Calculated properties

1. ZrSeS (P-3m1): DFT-HSE06 computed direct band gap 1.40 eV
2. Mg2Ga2Te5 (magnesium gallium telluride) (P-3m1, no. 164): r2SCAN+rVV10 magnetic moment per atom 0.0 μB per atom
3. ScAu intermetallic (Pm-3m, no. 221), (110) surface plane: r2SCAN+rVV10 workfunction 3.8 eV
4. trigonal BaSi2 (10-11) (P-3m1, no. 164): DFT-r2SCAN workfunction 3.0 eV
5. CuCd2AlTe4 (copper cadmium aluminum telluride) (I-4, no. 82), temperature: 300: Boltzmann equation in r2SCAN+rVV10 isotropically averaged lattice contribution to the thermal conductivity at room temperature (vdW-corrected r2SCAN) 4.55 W m⁻¹ K⁻¹, 300 K lattice thermal conductivity (LTC) in the lowest-κ direction from r2SCAN Boltzmann transport calculations 4.27 W m⁻¹ K⁻¹, lattice thermal conductivity anisotropy ratio κ_max/κ_min at room temperature (BTE, r2SCAN) 1.10, mean relative phonon linewidth at room temperature (BTE, r2SCAN) 1.60 %, coherence fraction κ_C/(κ_P + κ_C) at room temperature from r2SCAN BTE calculations 2.00 %
6. Gd2Os intermetallic (Pnma, no. 62): r2SCAN+rVV10 heat of formation -0.1 eV atom⁻¹
7. ErCu3S3 (erbium copper sulfide) (R-3, no. 148): DFT-HSE06 double refraction at 193 nm calculated from HSE06 hybrid-functional bands 0.030, real part of the complex refractive index at 193 nm from HSE06 bands 2.17
8. Ba2Ti3O8 (barium titanium oxide) (P4bm, no. 100): DFT-HSE06 computed direct band gap 5.57 eV, computed band gap with SOC 5.47 eV
9. Mg2ZnS3 (Cmc21), temperature: 300: r2SCAN+rVV10 lattice thermal conductivity along the most conductive direction at room temperature (BTE, r2SCAN) 15.56 W m⁻¹ K⁻¹, Tr(κ_L)/3 of the isotopically pure material at room temperature (BTE, r2SCAN functional) 14.64 W m⁻¹ K⁻¹, r2SCAN BTE 4ph share of heat-carrying phonon scattering at room temperature 10.0 %, Λ at κ_cum/κ_L = 0.5 (r2SCAN phonon BTE, 300 K) 97.1 nm, r2SCAN-BTE κ_l ∥ a at room temperature 12.91 W m⁻¹ K⁻¹, κ_lat,b (300 K, BTE, r2SCAN) 13.69 W m⁻¹ K⁻¹
10. Ti3O2 (R-3c): DFT-r2SCAN K_0 216 GPa
11. Y2Pt8B (yttrium platinum boride) (Amm2, no. 38), (140) surface plane: DFT-r2SCAN workfunction 4.6 eV
12. L21 Co2FeGa: r2SCAN+DMFT at 600 K with a fixed double counting, paramagnetic, with an assumed rate for phonons electrical resistivity at 600 K from dynamical mean-field theory 201 μΩ·cm, Seebeck coefficient S at T = 600 K from dynamical mean-field theory -17.7 uV/K
13. Sc2CoGe2 (scandium cobalt germanide) (P4/mbm, no. 127): DFT-r2SCAN K_0 102 GPa
14. SrY2O4 (strontium yttrium oxide) (Pnma, no. 62): r2SCAN+rVV10 splitting between the lowest and next conduction bands at the conduction band minimum 0.67 eV, smallest energy separation to the next band among states near the valence band maximum 0.00 eV, hole effective mass in the lightest direction 2.52 m_e, m_h* along the heaviest direction 3.66 m_e, absolute VBM offset between spin channels 0.00 eV, splitting between the top two valence bands at the VBM 0.09 eV
15. AgZn2GaS4 (silver zinc gallium sulfide) (I-42m, no. 121), (102) surface plane: DFT-r2SCAN E_surf 0.5 J m-2
16. AgIn3As2S2 (P-4m2, no. 115): DFT-r2SCAN r2SCAN electronic dielectric constant 10.41
17. Na2MgSi3O8 (P2_1, no. 4): DFT-HSE06 (remark: without LO-TO splitting) highest phonon wavenumber at q = 0 (without LO–TO splitting) 1107 1/cm
18. MgGe2O5 (Cmcm): DFT-HSE06 heat of formation -1.9 eV atom⁻¹
19. SrCu2Sb2 (strontium copper antimonide) (I4/mmm, no. 139): DFT-r2SCAN computed VBM–CBM gap 0.0 eV [experiment: SrCu2Sb2 (P4/nmm): band gap = 0 eV (a metal, no gap)]
20. Zn3Te2Se (Cc): Boltzmann equation in r2SCAN coherence fraction κ_C/(κ_P + κ_C) at room temperature from r2SCAN BTE calculations 1.61 %, lattice thermal conductivity anisotropy ratio κ_max/κ_min at room temperature (BTE, r2SCAN) 1.13, 300 K lattice thermal conductivity (LTC) in the lowest-κ direction from r2SCAN Boltzmann transport calculations 9.80 W m⁻¹ K⁻¹, mean relative phonon linewidth at room temperature (BTE, r2SCAN) 0.91 %, average lattice thermal conductivity at room temperature (r2SCAN) 10.5 W m⁻¹ K⁻¹
21. zinc-blende GaAs (F-43m): AMSET without the carriers' screening of phonons (r2SCAN's bands fitted to HSE06's, with spin-orbit coupling) relative contribution of polar optical phonons to hole scattering in the pure crystal at 600 K 86 %, p-type power factor anisotropy at 600 K (AMSET, best-axis peak over worst-axis value at the same doping) 1.0, maximum p-type power factor along the best axis at 600 K from AMSET 39.8 μW/(cm K²), p-type conductivity at p = 10¹⁹ cm⁻³ and 600 K (AMSET) 135 S/cm, hole mobility at p = 10¹⁹ cm⁻³ and 600 K (AMSET) 84 cm²/Vs
22. Na2Te4O9 (P-1, no. 2): DFT-r2SCAN magnetic moment per atom 0.0 μB per atom
23. CuSbS3 (P2_1/c, no. 14): r2SCAN+rVV10 K_0 32 GPa
24. In2SnSe (indium tin selenide) (I-42d, no. 122): HSE06+D3 magnetic moment per atom 0.0 μB per atom
25. Hf3Nb2B6 (hafnium niobium boride) (Cmmm, no. 65): linear response in r2SCAN electron-phonon coupling constant λ 0.32
26. Ca5Ge3 (calcium germanide) (I4/mcm, no. 140), wavelength: 225, thickness: 10: DFT-r2SCAN integrated solar absorptance A_sol of an optically flat surface 57 %, luminous transmittance in daylight (10 nm film) 22 %, hyperbolic bandwidth 0.00 eV, ΔR between polarizations at 225 nm 1 points
27. Nd2Hg5 intermetallic (Ibam, no. 72): DFT-r2SCAN volumetric mass density 12.03 g/cm^3, energy relative to competing phases 14 meV atom⁻¹, density of states at the Fermi energy 0.41 per eV per atom
28. BaMg5Au3 intermetallic (Cmcm, no. 63): DFT-r2SCAN hyperbolic bandwidth 0.00 eV, chroma √(a*² + b*²) 3.2, CIE 1976 lightness (L*) 86, a* 2, color coordinate b* 2, plasma energy (minimum over polarisation directions) 3.29 eV
29. Ga4SiSb2Te (I-42m, no. 121): strained cells' stresses (r2SCAN+rVV10) longitudinal modulus C_L as entered in AMSET 104 GPa
30. Tl4PbSe3 (thallium lead selenide) (I4/mcm, no. 140): r2SCAN+rVV10 K_0 39 GPa
31. ordered MgSe0.5S0.5 (R-3m, no. 166): G₀W₀@r2SCAN (with r2SCAN's spin-orbit coupling added) computed lowest direct energy gap at the G0W0 level including spin–orbit interaction 4.53 eV, computed G₀W₀+SOC gap difference E_g(direct) − E_g(fundamental) 0.77 eV
32. InIrO4 (P21/c): r2SCANh magnetic moment per atom 0.0 μB per atom